DFT results

Formula	Symmetry	Case	observed	Method	Remark	Result
SSe5Sn2Zr	Cm, monoclinic	N incorporated on the S sublattice (NS), x_N = 16.7%	-	HSE06+D3(BJ)	doubtful: the k-mesh, or the interpolation on it, may be too coarse	calculated widest gap near the Fermi level 0.813 eV
InSiTe3	P-31m	B substituting for Si, 1 in 6	-	TASK	-	calculated widest gap near the Fermi level 1.006 eV; calculated gap between filled and empty levels 0.000 eV
ε-indium(II) selenide	-	-	band gap = 1.31 eV (4 K, near-band-edge photoluminescence peak)	TASK	-	calculated widest gap near the Fermi level 1.515 eV; calculated gap between filled and empty levels 1.515 eV
chalcopyrite ZnSiAs2	I-42d	-	band gap = 1.7 eV (chalcopyrite, 298 K)	AM05	-	calculated widest gap near the Fermi level 1.104 eV; calculated gap between filled and empty levels 1.104 eV
hexagonal cadmium monosulfide	-	Ir incorporated on the Cd sublattice (IrCd), substituted fraction x = 1/18	undoped CdS (P63mc): band gap = 2.4 eV (295 K)	DSH	-	calculated widest gap near the Fermi level 2.035 eV; calculated gap between filled and empty levels 2.035 eV; net spin moment of the cell 3 μB; largest spin moment on one atom 1.786 μB
In2Ga2Al3Sb7	P1	-	-	r2SCAN50	-	calculated widest gap near the Fermi level 3.167 eV; calculated gap between filled and empty levels 3.167 eV
delafossite silver indium oxide	-	Mn incorporated on the In sublattice (MnIn), substituted fraction x = 1/7	undoped AgInO2 (3-layer polytype, R-3m): band gap = 2.1 eV (powder, diffuse reflectance)	r2SCAN+rVV10	-	calculated widest gap near the Fermi level 0.662 eV; calculated gap between filled and empty levels 0.114 eV
ordered WS1.75Te0.25	Pm, monoclinic	Cl incorporated on the S sublattice (ClS) (site 7 of 7), substituted fraction x = 1/28	-	rVV10	-	calculated widest gap near the Fermi level 0.788 eV; calculated gap between filled and empty levels 0.000 eV